BaNb<sub>2</sub>O<sub>6</sub> (space group Pbam) was studied in HSE, where its computed widest gap near the Fermi level equals 4.139 eV and its computed gap between filled and empty levels equals 4.139 eV. When BaNb2O6 (C2221) is measured, the band gap is 3.84 eV (powder, diffuse reflectance). Within r²SCAN, neutral Va<sub>Al</sub> (site 1 of 3) in ordered In<sub>0.4</sub>Al<sub>0.6</sub>P (space group Cm) (30-site supercell) is found to have a computed widest gap near the Fermi level of 0.546 eV and a computed gap between filled and empty levels of 0.000 eV.